When C6H13ClN2 [Cmc21] (at 1 GPa) is calculated with MACE-MPA-0+D3(BJ) (machine-learned potential), the volume is 8.8 Å³/atom. Experiment gives C6H13ClN2 (Cmc21) at ambient pressure a volume of 8.63 Å³/atom (295 K, diffraction).
When LaCuGe [P63/mmc] is calculated with PBEsol, the volume is 21.2 Å³/atom.
We ran PBEsol on HgGeSe [Pmn21] (+2.4% biaxial strain in the (001) plane) and found that its volume is 25.8 Å³/atom.
When FeIn [P6/mmm] (spins parallel) is calculated with r2SCAN, the volume is 18.6 Å³/atom.
When ZrPt6Cu [P4/mmm] (at 16 GPa) is calculated with PET-MAD-S 1.6 (machine-learned potential), the volume is 14.3 Å³/atom.
We ran PET-MAD-S 1.6+D3(BJ) (machine-learned potential) on naphthalene (C10H8) and found that its volume is 9.3 Å³/atom. Experiment gives it a volume of 10.22 Å³/atom (173 K, diffraction).
When MgZn5Se2Te4 [P3m1] (+1.2% biaxial strain in the (0001) plane) is calculated with PET-OMat-S (machine-learned potential), the volume is 28.8 Å³/atom.
When RuAuNi4Si6 [Pmm2] is calculated with SevenNet-l3i5 (machine-learned potential), the volume is 12.6 Å³/atom.
We ran PBEsol on ZrPd6Ga [Amm2] (+1.5% biaxial strain in the (001) plane) and found that its volume is 15.3 Å³/atom.
We ran r2SCAN+D3(BJ) on Bi4Se3Te3 [R3m] and found that its volume is 31.9 Å³/atom.
We ran PBEsol on ScMnCl5 [C2/c] and found that its volume is 27.3 Å³/atom.
We ran r2SCAN on CoPd [Pmma] (at 20 GPa) and found that its volume is 12.1 Å³/atom.
We ran PBEsol on Ga3Al2N4Sb [Cm] (+2% biaxial strain in the (001) plane) and found that its volume is 13.5 Å³/atom.
We ran r2SCAN+D3(BJ) on C2H8ClNOGe [P-1] and found that its volume is 11.0 Å³/atom.
We ran r2SCAN on TiRhCuSn [F-43m] and found that its volume is 15.3 Å³/atom.
We ran PET-MAD-S 1.6 (machine-learned potential) on Y4Ir7Pb6 [Im-3m] (+1% uniaxial strain along [001]) and found that its volume is 20.6 Å³/atom.